First-principles data

r²SCAN gives trigonal GaAlP$_2$ (P3m1) (uniaxial [1$\bar{1}$00] strain of +2%) a strain energy of 3.613 meV/atom and a σ$_{uniaxial}$ (tensile > 0) of 2.837 GPa.
r2SCAN+D3(BJ) gives ZnSnN2 (P-6m2) a formation energy per atom of 0.70 eV/atom.
GGA-PBE gives trigonal MgZnO$_2$ (P3m1) (ε$_{biax}$ = -2% in the (0001) plane) a strain energy of 6.698 meV/atom and a mean in-plane stress (negative in compression) of -4.351 GPa.
GFN1-xTB (tight binding) gives Ge4C (I-4m2) (remark: without LO-TO splitting) an ω$_{max}$(Γ) of 462 1/cm.
vdW-DF predicts that orthorhombic Ta$_2$Ag (Cmmm) (with the lattice vectors of Mo$_2$Ag) has a density of states N(E) averaged over approximately E$_F$ ± 0.2 eV of 0.797 states/eV per atom.
PET-MAD-S 1.6 (machine-learned potential) predicts that rhombohedral Li$_4$AgF$_5$ (R$\bar{3}$m) has a bulk modulus K of 74 GPa.
GGA-PBEsol gives monoclinic HfZrTi$_2$O$_8$ (Pm) (ε = +1.5% along [010], all other strain components zero) a ⟨d$_{NN}$⟩ of 1.900 Å, a shortest Ti nearest-neighbour distance of 1.795 Å and a longest center-to-vertex distance in the Ti coordination polyhedron of 1.998 Å.
GGA-PBEsol gives a 2D sheet of SnCdO$_2$ (remark: without LO-TO splitting) an ω$_{max}$(Γ) of 522 1/cm.
GGA-PBEsol gives Be2TaVC2 (P-6m2) a density of states N(E) averaged over approximately E$_F$ ± 0.2 eV of 0.459 states/eV per atom.
SCAN predicts that hexagonal vanadium monoselenide (VSe) (P6$_3$/mmc) (with the lattice vectors of NiSe) has a density of states N(E) averaged over approximately E$_F$ ± 0.2 eV of 0.302 states/eV per atom, a spin polarization P close to the Fermi level of 23.19 % and a max. atomic spin moment m$_s$ of 2.052 μB.
rVV10 predicts that tetragonal Pb$_2$SSe (P4/nmm) (shear strain of +0.75% between the [100] and [001] directions) has a strain energy of 0.090 meV/atom and a τ$_{shear}$ of 0.133 GPa.
SCAN gives Sn2C3Si3 (Cm) (+2.25% uniaxial strain along [001]) a calculated band-gap energy of 0.00 eV.
GGA-PBEsol gives orthorhombic WSn$_3$O$_8$ (Pmmm) (ε$_{biax}$ = -0.5% in the (100) plane) a longest center-to-vertex distance in the W coordination polyhedron of 2.061 Å and a perpendicular strain ε$_⊥$ along the (100) normal of 0.426 %.
r²SCAN predicts that orthorhombic LaScAl$_2$O$_6$ (Imm2) has a longest center-to-vertex distance in the Al coordination polyhedron of 1.968 Å.
rVV10 predicts that GeBiSb3S7 (P3m1) has a calculated density of 4.861 g/cm³, a ⟨d$_{NN}$⟩ of 2.751 Å, an a-axis lattice constant of 3.983 Å, a lattice parameter c of 21.67 Å and a first-shell ⟨d⟩ at the S site of 2.828 Å.
r²SCAN predicts that rhombohedral GaAl$_6$P$_7$ (R3m) (uniaxial [1$\bar{1}$00] strain of +3%) has a calculated band-gap energy of 1.68 eV.
Experimentally, Pd (Fm-3m) has a volume of 14.75 Å³/atom (diffraction). GGA-PBE gives Pd (Im-3m) a mean atomic volume of 15.4 Å3/atom.
GGA-PBE predicts that tetragonal Mg$_2$CdPI$_2$Cl (P4/mmm) has a bulk modulus K of 42 GPa.
PW91 gives AlB2-type ZrB2 (P6/mmm) (remark: without LO-TO splitting) an ω$_{max}$(Γ) of 780 1/cm.
In the lab, unstrained NiPS3 (C2/m) shows a band gap of 1.6 eV. PBE+D3(BJ) gives monoclinic nickel phosphorus trisulfide (NiPS$_3$) (C2/m) (shear strain of +4.5% between the [100] and [010] directions) a calculated lowest direct bandgap of 0.670 eV.
Experimentally, Si3N4 (Fd-3m) has a density of 3.93 g/cm³ (cubic spinel, approximate, high-pressure phase metastable at ambient pressure) and a = 7.738 Å (cubic spinel (gamma), powder, quoted from earlier experiment). GGA-PBE predicts that γ-silicon nitride has a calculated density of 3.946 g/cm³, a ⟨d$_{NN}$⟩ of 1.816 Å, an a-axis lattice constant of 7.788 Å and a first-shell ⟨d⟩ at the Si site of 1.865 Å.
In the lab, ZrSiO4 (amorphous) shows a band gap of 6.0 eV. B3LYP gives cubic zirconium silicate (ZrSiO$_4$) (F$\bar{4}$3m) a calculated band-gap energy of 6.67 eV.
GGA-PBEsol gives YbZn2Sb2 (P-3m1) (on the lattice of YbMg2Sb2) a density of states N(E) averaged over approximately E$_F$ ± 0.2 eV of 0.091 states/eV per atom, an isotropic shear modulus μ (Hill approximation) of 18.23 GPa, an isotropic Young's modulus in the Voigt–Reuss–Hill (VRH) scheme of 45.16 GPa, a C$_{11}$ of 61.35 GPa, a C$_{12}$ of 12.56 GPa and a C$_{13}$ of 15.33 GPa.
r2SCAN+rVV10 predicts that tetragonal BaPbSn$_2$O$_6$ (P4/mmm) (uniaxial [110] strain of -1.6%) has a strain energy of 2.945 meV/atom and a σ$_{uniaxial}$ (tensile > 0) of -4.167 GPa.